Computed values

SCAN+rVV10 gives orthorhombic Ga₃AlAs₂Bi₂ (Pmm2) a cell volume per atom of 26.8 Å³/atom.

PBEsol predicts that rhombohedral CdSnAsSb (R3m) has a cell volume per atom of 30.9 Å³/atom.

PBEsol gives hexagonal molybdenum mononitride (P6₃/mmc) (under 6 GPa pressure) a cell volume per atom of 9.7 Å³/atom. Experiment gives MoN (P63mc) at ambient pressure a volume of 10.01 Å³/atom (diffraction).

PET-OMat-S+D3(BJ) (machine-learned potential) gives monoclinic BiSbSTeSe (Cm) a cell volume per atom of 28.4 Å³/atom.

AM05 predicts that trigonal Ba₃SrTaNbO₉ (P3m1) has a cell volume per atom of 15.6 Å³/atom.

LAK gives TaMn (Pm-3m) a cell volume per atom of 14.8 Å³/atom.

PET-MAD-S 1.6 (machine-learned potential) predicts that orthorhombic Ag₄Al (Immm) has a cell volume per atom of 16.9 Å³/atom.

r2SCAN+SOC predicts that tetragonal LaPdZnSi₂ (I4̄m2) has a cell volume per atom of 18.2 Å³/atom.

MACE-MPA-0 (machine-learned potential) predicts that La2SbSe (C2/m) has a cell volume per atom of 31.8 Å³/atom.

r2SCAN-L gives hexagonal Nb₂Ge (P6̄2m) a cell volume per atom of 17.2 Å³/atom.

r2SCAN+SOC predicts that tetragonal Fr₂NbSeCl₅ (I4mm) (+1.5% [001] uniaxial strain) has a cell volume per atom of 33.7 Å³/atom.

PBEsol gives tetragonal Cs₂MoF₅ (P4/mmm) (remark: not the ground state) a cell volume per atom of 22.4 Å³/atom.

PBEsol gives Hg2Pb2TeSe3 (Fmm2) a cell volume per atom of 35.1 Å³/atom.

LDA predicts that zircon-type hafnium silicate has a cell volume per atom of 10.5 Å³/atom. When HfSiO4 (I41/amd) is measured, the volume is 10.73 Å³/atom (diffraction).

r2SCAN predicts that SrCa3Ni4C4 (I-42m) has a cell volume per atom of 16.3 Å³/atom.

rigid-ion Morse (force field) gives rutile tin dioxide (P4₂/mnm) (ε_biax = -1.2% in the (100) plane) a cell volume per atom of 11.8 Å³/atom. As measured, unstrained SnO2 (P42/mnm) has a volume of 11.92 Å³/atom (diffraction).

r2SCAN gives Au2S (Pn-3m) (at 4 GPa) a cell volume per atom of 23.4 Å³/atom. Experimentally, Au2S (Pn-3m) at ambient pressure has a volume of 21.09 Å³/atom (diffraction).

rev-vdW-DF2 gives Li3VTe4 (P-43m) a cell volume per atom of 33.2 Å³/atom.

EAM (force field) gives hexagonal TiCu₂ (P6/mmm) a cell volume per atom of 14.0 Å³/atom.

HSE06 gives monoclinic Mg₃NCl₂I (Pm) a cell volume per atom of 23.7 Å³/atom.

r2SCAN predicts that Zn2SiO4 (I-42d) (at 3 GPa) has a cell volume per atom of 11.1 Å³/atom. Measurements on Zn2SiO4 (R-3) at ambient pressure find a volume of 12.52 Å³/atom (diffraction).

B3PW91 predicts that rhombohedral MgZrN₂ (R3̄m) has a cell volume per atom of 11.4 Å³/atom.

SevenNet-0 (machine-learned potential) gives cubic Ni₃Sb (Pm3̄m) a cell volume per atom of 12.9 Å³/atom. In experiments on Ni3Sb (Pmmn), the volume is 13.02 Å³/atom (diffraction).

PET-MAD-S 1.6 (machine-learned potential) predicts that zinc-blende indium antimonide (F4̄3m) (+1.2% [110] uniaxial strain) has a cell volume per atom of 35.1 Å³/atom. In the lab, unstrained InSb (F-43m) shows a volume of 33.98 Å³/atom (diffraction).